Formula  Symmetry  Case  Theory  Remark  Result  experiment
La5Ag  P4/mmm  -  vdW-DF-cx  -  average volume per atom 31 Å3/atom  -
tetragonal Ca2KP2Rb  P4mm, No. 99  -  DFT-LDA  doubtful: it includes the strain energy of another functional's geometry  ΔH_f -0.8 eV/atom  -
Au2GeO3  Cc  -  r2SCAN meta-GGA  -  D_calc 9.288 g/cm3; mean NN distance 1.837 angstrom; lattice parameter along the a axis 6.782 angstrom; b 11.12 angstrom; lattice constant c 5.318 angstrom; conventional unit cell angle β 113.5 °  -
orthorhombic barium indate  -  -1% biaxial strain parallel to (001)  DFT (PBEsol)  -  average volume per atom 17 Å3/atom  unstrained Ba2In2O5 (Ima2): volume 16.97 Å³/atom (diffraction)